Dy2MgTiO6 (P2_1/c), (111) surface by r²SCAN (remark: 4f levels left out) → VBM depth below vacuum 6.62 eV
Sr3Pd2P3 (P-62m), (30-32) surface by r²SCAN → surface energy 0.85 J m⁻²
InSn4Te5 (R-3m) by r²SCAN → modulus of rigidity (G) 23 GPa, modulus of elasticity 59 GPa
CuGePS (R3m) by r2SCAN+rVV10 (remark: without scattering by electrons) → r2SCAN phonon thermal conductivity in the a direction at 300 K from Boltzmann transport theory 21.34 W m⁻¹ K⁻¹, BTE-calculated b-direction phonon thermal conductivity κph at 300 K in r2SCAN 21.34 W m⁻¹ K⁻¹, κL,c(300 K) from DFT (r2SCAN) + phonon BTE 18.54 W m⁻¹ K⁻¹, average lattice thermal conductivity κL at 300 K without isotope scattering (Boltzmann transport equation, r2SCAN) 21.22 W m⁻¹ K⁻¹, max. principal κL (300 K, BTE, r2SCAN) 21.34 W m⁻¹ K⁻¹
Bi3Te2Se2 (C2/m) by r2SCAN+rVV10 → crystal density 7.49 g/cm^3, ΔE vs. competing phases 76 meV atom⁻¹, cohesion energy 2.83 eV/atom, DOS at the Fermi level 0.37 per eV per atom
Sc5Sn3 (P6_3/mcm) by r²SCAN → V/N 23.4 Å3/atom [experimental value: volume 22.85 Å³/atom (diffraction)]
BeZnPb2As4 (I-4), temperature: 300, mass of: Pb, mass: 72.6 by Boltzmann equation in r2SCAN, with Pb's mass set to 72.6 → average phonon linewidth-to-frequency ratio at 300 K from the r2SCAN Boltzmann transport equation with the mass of one element modified 0.67 %, relative coherence contribution to the lattice thermal conductivity at 300 K (BTE, r2SCAN, one element's mass changed) 0.40 %, four-phonon scattering fraction for heat-carrying modes at 300 K from the Boltzmann transport equation with r2SCAN and an altered atomic mass for one element 11.1 %, phonon mean free path at 50% cumulative lattice thermal conductivity at 300 K (BTE, r2SCAN, one element's mass changed) 218.7 nm
sulvanite-type copper tantalum telluride by r²SCAN → electronic dielectric permittivity εel (r2SCAN meta-GGA) 8.44
CaGdPt4 (F-43m) by r²SCAN → formation energy per atom -1.09 eV/atom
CdGaSbS (R3m) by AMSET without the carriers' screening of phonons (r2SCAN's bands fitted to HSE06's, with spin-orbit coupling) → polar optical phonon (POP) fraction of intrinsic electron scattering at 900 K 95 %, best-to-worst-axis S²σ ratio at 900 K from AMSET, at the electron concentration that maximizes the best-axis S²σ 1.5, peak n-type thermoelectric power factor S²σ at 900 K along the most favorable axis, from AMSET 11.1 μW/(cm K²), electrical conductivity at an electron concentration of 10¹⁹ cm⁻³ and 900 K (AMSET) 166 S/cm, electron mobility at n = 10¹⁹ cm⁻³ and 900 K (AMSET) 104 cm² V⁻¹ s⁻¹
PtIn6Ge2O9 (Fm-3m) by BSE on r2SCAN → O K-edge linear dichroism 0.00 Mb, E_CBM − E_peak for the first O K-edge XANES peak (BSE) -0.6 eV
CaNb4O8 (Cm) by HSE06 → V/N 12.2 Å3/atom